Calculated properties

r2SCAN gives B2 Mg1 S6 Sr2 (C2/m) an average distance from Sr to its 9 nearest neighbors of 3.209 Å.
HSE06 gives zinc silicon nitride (R3m) (at 5 gigapascals) a computed Eg^dir of 2.169 eV.
PET-OMAD-S (machine-learned potential) predicts that CaF2 (Fm-3m) has an average lattice thermal conductivity at 300 K of 8.868 W/mK and a Tr(κL)/3 at 300 K with zero isotopic mass variance of 8.912 W/mK. When it is measured, the thermal conductivity is 9.71 W/(m K) (fluorite).
r2SCAN predicts that Hf3ZrGe4Sb4 (I4mm) has a cell volume per atom of 20.8 Å3/atom.
PBEsol gives Ga2 N4 Si1 Zn1 (I-42m) a softest optical mode frequency at q = 0 (negative if unstable) of 181.1 1/cm, an average lattice thermal conductivity at 300 K of 71.03 W/mK, a lattice contribution to the thermal conductivity normal to the c axis at 300 K of 71.62 W/mK, a phonon thermal conductivity along the c-axis at 300 K of 69.86 W/mK and a Tr(κL)/3 at 300 K with zero isotopic mass variance of 76.69 W/mK.
PET-OMat-S (machine-learned potential) predicts that calcium pyroantimonate (C2/m) has a softest optical mode frequency at q = 0 (negative if unstable) of 78.81 1/cm.
PET-OMat-S+D3(BJ) (machine-learned potential) gives Br6 V1 Zr1 (P-31m) a B0 of 12 GPa.
LDA gives Ge1 O8 Si1 Ti2 (I-4m2) a cell volume per atom of 9.9 Å3/atom.
MS-PBEl gives NbB4 (Immm) (on the lattice of CrB4) a computed electronic band gap of 0.00 eV.
HSE06 gives pseudobrookite-type aluminum titanate ((100) biaxial strain, ε = +0.75%) a computed electronic band gap of 4.78 eV.
r2SCAN predicts that K2 Rb1 Sc3 Se6 (Cm) has an average nearest-neighbor distance at the 3-coordinate Se site of 2.743 Å.
PBE0-1/3 gives Cu1 In2 Li1 Se2 Te2 (Fmm2) a computed electronic band gap of 2.17 eV.
r2SCAN predicts that Cr1 Mo3 (Immm) ((001) biaxial strain, ε = -1%) has a longest center-to-vertex distance in the Mo coordination polyhedron of 2.692 Å and a perpendicular strain ε⊥ along the (001) normal of 0.888 %.
v2-sregTM gives Ru7Pd (Im-3m) (on the lattice of Fe7Pd) an average DOS within approximately ±0.2 eV of the Fermi level of 1.605 states/eV per atom.
MACE-MPA-0+D3(BJ) (machine-learned potential) gives CaMg2S3 (P-3m1) (remark: without LO-TO splitting) a highest Γ-point phonon frequency of 372 1/cm.
MACE-MPA-0 (machine-learned potential) predicts that Ba2 La2 O2 S3 (C2/m) (remark: without LO-TO splitting) has a highest Γ-point phonon frequency of 499 1/cm.
r2SCAN predicts that Br2 Cl1 K3 (P-3m1) (at 0.5 gigapascals) has a unit-cell parameter a of 4.555 Å, a length of lattice vector c of 11.16 Å, a ρ of 2.587 g/cm3 and a mean distance to the closest neighbouring atom of 3.205 Å.
PET-OMat-S (machine-learned potential) predicts that S3 Sr2 Y1 (P-3m1) has a B0 of 61 GPa.
HSE06 gives Mo1 Ni3 Zn2 (P4/mmm) a cell volume per atom of 12.1 Å3/atom.
PBEsol predicts that AlB2-type yttrium diboride (P6/mmm) has a phonon contribution to the basal-plane electrical resistivity at 300 K of 11.96 μΩ·cm, a ρph(300 K) along c of 14.41 μΩ·cm, an electron-phonon coupling constant λ of 0.375 and a mean free path le of conduction electrons at 300 K of 10.19 nm. In the lab, YB2 (P6/mmm) shows a resistivity of 39 μΩ cm (AlB2 type, single crystal, in the basal plane) and a resistivity of 39 μΩ cm (300 K).
PET-OMAD-S (machine-learned potential) predicts that Al4BAs5 (R3m) has a C44 of 35.84 GPa, a Poisson's ratio (Hill) of 0.275, a HV (empirical estimate) of 6.010 GPa, a longitudinal sound velocity vl (polycrystalline) of 5.743 km s⁻¹, a polycrystalline transverse sound velocity of 3.199 km s⁻¹ and a ΘD (elastic) of 384.0 K.
PBEsol predicts that Ga1 Ir2 Sn1 Sr2 (P4mm) has a C33 of 60.02 GPa, a C44 of 25.12 GPa, a direction-averaged ωp of 2.991 eV, an in-plane Drude plasma frequency of 3.037 eV, a Drude plasma energy ħω_p along the c axis of 2.895 eV and a direction-averaged ρλ of 22.14 10⁻¹⁶ Ω m².
PBEsol gives Li2 P1 Rb1 S1 Se3 (Cm) a mean electronic dielectric constant ε∞ of 4.867 and a n∞ (orientational average) of 2.206.
MACE-MPA-0 (machine-learned potential) gives Mo1 Nb1 Ru1 Zr1 (F-43m) a Voigt–Reuss–Hill shear modulus of 89.37 GPa, a Hill-averaged Young's modulus of 236.5 GPa, a C11 of 432.2 GPa, a C12 of 117.8 GPa, a C44 of 60.08 GPa and a Poisson's ratio (Hill) of 0.323.